B2 LaZn
functional: r2SCAN
E<sub>form</sub>: -0.3 eV/atom
measured: formation enthalpy -59.99 kJ/mol, or -0.3109 eV/atom (powder, 298 K, solution calorimetry in liquid tin)

trigonal TaHfC<sub>2</sub> in P-3m1, trigonal
functional: SevenNet-0 (machine-learned potential)
E<sub>form</sub>: -0.5 eV/atom